We ran WC on MgGeAs2 [I-42d] and found that its volume is 25.3 A^3/atom.
We ran HISS on Hf2Zr4MnSn2 [Amm2] and found that its volume is 21.2 A^3/atom.
When Co$_{6}$UGe$_{6}$ [P6/mmm, #191] (+1.6% uniaxial strain along [11-20]) is calculated with MACE-MPA-0 (machine-learned potential), the volume is 13.7 A^3/atom.
We ran DFT (r2SCAN) on TiFeCoAl [F-43m] and found that its volume is 12.0 A^3/atom.
We ran SevenNet-0+D3(BJ) (machine-learned potential) on xenon [Im$\bar{3}$m, #229] and found that its volume is 64.4 A^3/atom.
When IrMnO$_{4}$ [P2$_{1}$, #4] is calculated with rVV10, the volume is 11.7 A^3/atom.
We ran DFT (r2SCAN) on Ag2HgPbS2Te2 [C2] (-2% uniaxial strain along [010]) and found that its volume is 29.6 A^3/atom.
When TiCdN$_{2}$ [I$\bar{4}$2d, #122] is calculated with DFT (r2SCAN), the volume is 14.0 A^3/atom.
Experimentally, unstrained MgTiO3 (R-3) has a volume of 10.26 Å³/atom (diffraction). When lithium niobate-type magnesium titanium trioxide (+2.25% uniaxial strain along [1-100]) is calculated with DFT (r2SCAN), the volume is 10.3 A^3/atom.
We ran DFT-PBEsol on CuZnAs [P63mc] (-4.5% biaxial strain in the (11-20) plane) and found that its volume is 16.6 A^3/atom.
We ran DFT (r2SCAN) on AgAu5In2 [Pmm2] and found that its volume is 18.4 A^3/atom.
When FeMnNi3 [Cmcm] (at 5 GPa) is calculated with MEAM (force field) (remark: doubtful: it relaxed to a cell whose proportions differ from the given one's by over 8%), the volume is 11.2 A^3/atom.
We ran DFT (LDA) on CoCeSb$_{2}$ [P4/nmm, #129] (spins parallel) and found that its volume is 21.4 A^3/atom.
When PtLaGeN [P4/nmm, #129] is calculated with PET-OMat-S (machine-learned potential), the volume is 17.8 A^3/atom.
We ran hybrid DFT (HSE06) on AlZnSbSe [R3m, #160] and found that its volume is 26.4 A^3/atom.
We ran DFT (r2SCAN) on SnSiO4 [R3m] (remark: doubtful: the cells may differ in a second way, such as a distortion that only some of them made, so their differences needn't come from the stated change) and found that its volume is 18.4 A^3/atom.